Calculated properties

HSEsol gives MnCo intermetallic [Pmma] an average volume per atom of 10 Å³ per atom.
HSE06 gives BaSr3Cl4Br4 [I4mm] (remark: doubtful: it includes the strain energy of another functional's geometry) a formation energy referenced to the P4/nmm phases of SrClBr and BaClBr of 4.750 meV atom⁻¹.
HSE06+D3 predicts that B2Cl3I3 [Pm] (at 4.5 GPa) has a theoretical band gap of 3.4 eV.
PBEsol predicts that monoclinic ZrO2 [P21/c] (-2.4% uniaxial strain along [010]) (remark: without LO-TO splitting) has a highest optical phonon frequency at Γ of 751 cm^-1. As measured, unstrained ZrO2 (monoclinic, P21/c) has a highest zone-centre phonon of 753 cm⁻¹ (powder, Raman spectroscopy).
HSE06 gives Mg2Y intermetallic [I4/mmm] a C13 of 35.60 GPa, a C33 of 50.16 GPa, a C44 of 43.61 GPa, a Poisson's ratio (Hill) of 0.252, an isotropic aggregate VP of 4.943 km s⁻¹ and a transverse acoustic velocity vT in polycrystalline form of 2.845 km s⁻¹.
PET-MAD-S 1.6 (machine-learned potential) gives perovskite Ti3AlC (-1.2% biaxial strain in the (001) plane) (remark: without LO-TO splitting) a highest optical phonon frequency at Γ of 710 cm^-1.
MS1 predicts that CrFe4Pd [F-43m] has a formation energy from the elements of 0.2 eV/atom.
PBEsol predicts that NbIr3 intermetallic [Pm-3m] (+1% uniaxial strain along [111]) (remark: without LO-TO splitting) has a highest optical phonon frequency at Γ of 175 cm^-1.
PBEsol predicts that Y4P3Sb [Cmmm] has a theoretical band gap of 0.0 eV.
MS-PBEl predicts that CaPb2WO6 [C2/m] has a theoretical band gap of 2.1 eV.
SOGGA predicts that PtNi3 intermetallic [R-3m] has a density of electronic states g(E) within roughly 0.2 eV on either side of the Fermi level of 1.590 states/eV per atom, a Fermi velocity averaged over the Fermi surface of 2.693 10⁵ m/s, an electron spin polarization in an energy window around EF of -76.84 % and a highest spin magnetic moment among all atomic sites of 0.714 μB.
PBEsol gives InAl4P2N3 [R3m] a formation energy from the elements of -0.6 eV/atom.
r2SCAN gives MnPtNi2 intermetallic [P4/mmm] a magnetic moment per atom of 1.4 Bohr magnetons per atom.
HSE06 gives beryllium mercury zinc telluride (BeHgZnTe3) [Imm2] a theoretical band gap of 1.6 eV.
PBEsol+SOC gives AgCu intermetallic [Pm-3m] a density of electronic states g(E) within roughly 0.2 eV on either side of the Fermi level of 0.314 states/eV per atom.
PBEsol predicts that La4Se5S [Pm] has a formation energy from the elements of -2.0 eV/atom.